Calculated properties

CoPtPdNi in Pmmm, no. 47 by EAM (force field) (remark: without LO-TO splitting) => highest optical phonon frequency at Γ 258 cm⁻¹
ScGe₂SbSe₅ in P3m1, no. 156 by MACE-MPA-0 (machine-learned potential) (remark: doubtful: it includes the strain energy of another functional's geometry) => E_f -0.6 eV/atom
YPb₃ in Pm3̄m, no. 221 by PBEsol => calculated density 10.62 g/cm³, mean nearest-neighbour (NN) spacing 3.399 Å, cell length a 4.807 Å, average of the 12 shortest interatomic distances from the Y site 3.399 Å [observed: a = 4.813 Å (experimental value quoted from Havinga et al. 1970)]
beta-Sn₃N₄ in P6₃/m, no. 176 by r2SCAN => computed E_gap 0.5 eV [observed: Sn3N4 (γ, spinel, Fd-3m): band gap = 1.55 eV]